crystal & space group & system & theory & remark & result & experiment \\
\hline
ordered SbP₀.₅As₁.₅Al & R3m & - & BEEF-vdW & - & cell volume per atom 28.4 Å^3/atom & - \\
lanthanum indate & P6₃/mmc & external pressure of 16 GPa & HSE06 & - & theoretical E_g 4.04 eV & - \\
SbP₃ & R3 & - & PBEsol & doubtful & total (electronic + ionic) dielectric constant 33.8 & - \\
ordered Ba₂Si₀.₅Ge₀.₅O₄ & Pmn2₁ & external pressure of 4 GPa & HSE06 & - & theoretical minimum direct energy gap 6.413 eV & - \\
MnCo₂Ge & Fm3̄m & - & OFR2 & - & magnetic moment 1.25 μB per atom & saturation moment per atom = 1.267 μB (5 K, SQUID magnetometry) \\
CdZn2In2O6 & R3m & +3% biaxial strain in the (11-20) plane & SevenNet-0 (machine-learned potential) & - & cell volume per atom 14.4 Å^3/atom & - \\
CaLaS2F & P4/nmm & - & PET-MAD-S 1.6 (machine-learned potential) & without LO-TO splitting & highest phonon wavenumber at q = 0 (without LO–TO splitting) 400 cm⁻¹ & - \\
SnPtO₄ & P2/m & - & PBEsol & - & cell volume per atom 11.5 Å^3/atom & - \\
HfRu₂P₂ & I4/mmm & - & HSE06 & - & average DOS within approximately ±0.2 eV of the Fermi level 0.261 states/eV per atom & - \\
Al₂Y & I4/mmm & - & revTPSS & - & average DOS within approximately ±0.2 eV of the Fermi level 0.691 states/eV per atom; average band velocity magnitude at E_F 5.274 10⁵ m/s & - \\
barium disulfide & I4/mcm & - & PBEsol & - & cell volume per atom 26.6 Å^3/atom & BaS2 (C2/c): volume = 29.04 Å³/atom (diffraction) \\
alpha-cristobalite silicon dioxide & P4₁2₁2 & - & r2SCAN & - & elastic stiffness constant C44 75.96 GPa; Hill-averaged Poisson ratio -0.244; longitudinal wave speed c_L in a polycrystal 5.525 km/s; polycrystalline transverse sound velocity 4.273 km/s; θ_D from elastic constants 558.7 K & C44 = 67.2 GPa (single crystal, Brillouin scattering), Poisson's ratio = -0.16 (α-cristobalite, average over directions), Debye temperature = 475 K (α-cristobalite, calorimetric, low-temperature limit, approximate); SiO2 (P3121): transverse speed of sound = 4.09 km/s (295 K, Voigt-Reuss-Hill average of measured elastic constants); SiO2 (amorphous): longitudinal speed of sound = 5900 m/s, or 5.9 km/s (silica glass) \\
HfAg₅ & P4/mmm & +2% (001) biaxial strain, out-of-plane dimension fixed & r2SCAN & without LO-TO splitting & highest phonon wavenumber at q = 0 (without LO–TO splitting) 148 cm⁻¹ & - \\
3R-YCuO₂ & - & ε_biax = -1% in the (112̄0) plane & PBEsol & - & total (electronic + ionic) dielectric constant 10.9 & - \\
CdZn₂SeTe₂ & P3m1 & - & r2SCAN+D3(BJ) & doubtful: it includes the strain energy of another functional's geometry & formation energy per atom -0.57 eV per atom & - \\
silver selenate & Fddd & same cell size and shape as Ag₂SO₄ & HSE06 & - & theoretical minimum direct energy gap 2.213 eV & - \\
anti-Ruddlesden-Popper Sr₄Sb₂O & I4/mmm & - & PBEsol & - & ρ 4.883 g/cm^3; mean nearest-neighbour (NN) spacing 2.824 Å; a-axis lattice constant 4.925 Å; lattice constant c 17.10 Å; mean distance between the Sr site and its first-shell neighbors 2.600 Å & - \\
CdPbSTe & Pmm2 & - & PET-OMAD-S (machine-learned potential) & - & formation energy per atom -0.37 eV per atom & - \\
Y₂CuAl₃ & P3m1 & - & MACE-MPA-0 (machine-learned potential) & - & elastic stiffness constant C44 53.99 GPa; Hill-averaged Poisson ratio 0.213; longitudinal wave speed c_L in a polycrystal 5.572 km/s; polycrystalline transverse sound velocity 3.365 km/s; θ_D from elastic constants 404.7 K & - \\
Ta₃TiCo₂ & Fmm2 & - & r2SCAN & - & ρ 13.01 g/cm^3; mean nearest-neighbour (NN) spacing 2.548 Å; average distance d_avg from Ta to the 15 nearest atoms 2.956 Å; average distance d_avg from Ti to the 15 nearest atoms 2.954 Å & - \\
ordered Mg₀.₅Cd₀.₅Se₀.₅S₀.₅ & Pmm2 & - & HSE03 & without LO-TO splitting & highest phonon wavenumber at q = 0 (without LO–TO splitting) 274 cm⁻¹ & - \\
MgCdZnO₃ & P3̄m1 & - & vdW-DF2 & - & cell volume per atom 11.7 Å^3/atom & - \\
CdI2-type vanadium ditelluride & - & - & rVV10 & - & average DOS within approximately ±0.4 eV of the Fermi level 0.867 states/eV per atom; near-E_F spin polarization 63.69 %; maximum atom-resolved spin moment 1.370 μ_B & - \\
Cd₂HgAsI₃ & Pm & - & r2SCAN+D3(BJ) & doubtful: it includes the strain energy of another functional's geometry & formation energy per atom -0.59 eV per atom & - \\